Within PBEsol+D3, ordered Cs0.75Rb0.25Au [Pm-3m] is found to have an enthalpy of formation of 0.20 eV atom⁻¹.
PtSe [P42/mmc] was studied in GGA-PBEsol, where its enthalpy of formation equals -0.25 eV atom⁻¹.
Within r2SCAN0, AlGa2P3 [I-4m2] is found to have a computed VBM–CBM gap of 3.07 eV.
Within optB88-vdW, strontium carbonate [R3m] is found to have a reciprocal of the direction-averaged inverse hole effective mass of 1.971 m_0.
Within GGA-PBEsol, Ga2BAs2Sb [Imm2] is found to have an enthalpy of formation of -0.06 eV atom⁻¹.
K2HgSiSe4 [I-42m] was studied in vdW-DF2, where its electron effective mass m* equals 0.30 m_0.
γ-dicalcium silicate [Pnma] was studied in DFT-LDA, where its atomic volume equals 13.1 Å3/atom. In experiments on it, the volume is 14.02 Å³/atom (diffraction).
BiSnIn2Au [P3m1] was studied in DFT-LDA, where its N(E) within ~0.2 eV of E_F equals 0.504 states/eV per atom.